PBEsol predicts that Ge$_{9}$Si in R3m, no. 160 (-1.5% equibiaxial strain in (0001), other strain components zero) has an avg. NN distance r$_{NN}$ of 2.411 Å, a shortest center-to-vertex distance in the Ge coordination polyhedron of 2.387 Å and a distance from Ge to its farthest first-shell neighbor of 2.446 Å.

PBE gives Fe$_{5}$B$_{2}$Ge in I4/mcm, no. 140 a maximum spin magnetic moment on a single atom of 2.210 Bohr magnetons.

PBEsol gives Pb$_{2}$FeNbO$_{6}$ in P4/mmm, no. 123 a N(E) within ~0.2 eV of E$_{F}$ of 0.290 states/eV per atom, a near-E$_{F}$ spin polarization of -39.58 % and a maximum spin magnetic moment on a single atom of 3.147 Bohr magnetons. Experiment gives PbFe0.5Nb0.5O3 (alloy, rhombohedral perovskite, R3) an ordered moment of 0.8 μB (polycrystal, for Fe, 77 K, neutron diffraction).

PBE predicts that B2 AuZn in Pm$\bar{3}$m, no. 221 has an average volume per atom of 16 Å3/atom. In the lab, it shows a volume of 16.23 Å³/atom (diffraction).

r2SCAN gives HfMoSi$_{2}$ in Pmm2, no. 25 an average volume per atom of 16 Å3/atom.

PBE0@PBE gives CaHBr in P6$_{3}$/mmc, no. 194 (lattice parameters set to CaHI values) a calculated electronic band gap of 5.1 eV.

PBEsol gives NiAs-type NiTe in P6$_{3}$/mmc, no. 194 ((0001)-plane biaxial strain: +1%) an average volume per atom of 18 Å3/atom. In the lab, unstrained NiTe (P63/mmc) shows a volume of 18.15 Å³/atom (diffraction).

HSE06@PBE predicts that CdIn$_{2}$Se$_{4}$ in I$\bar{4}$2m, no. 121 ((001)-plane biaxial strain: +2.4%) has a calculated electronic band gap of 1.4 eV. When unstrained CdIn2Se4 (phase not stated) is measured, the band gap is 1.55 eV (298 K).